With SevenNet-l3i5 (machine-learned potential), we obtain for A15 Ta3Si (Pm-3n) a polycrystalline longitudinal elastic wave velocity v_l of 4.822 km s⁻¹, a transverse sound velocity v_t of the polycrystalline aggregate of 2.556 km s⁻¹ and an elastic-constant Debye temperature T_D of 332.9 K.

With PET-MAD-S 1.6 (machine-learned potential), we obtain for Rh2ZnGe3 (Fmm2) an E_form of -0.26 eV atom⁻¹.

Calculations on CuBr2 (P4/mmm) with GFN1-xTB (tight binding) yield a V/N of 29.0 Å3/atom. Measurements on CuBr2 (C2/m) find a volume of 25.58 Å³/atom (293 K, diffraction).

Calculations on a nanosheet of InGaSSe (uniaxial strain of +1% parallel to the shortest primitive vector) with PBEsol+D3(BJ) (remark: doubtful) yield an electron affinity of 4.33 eV.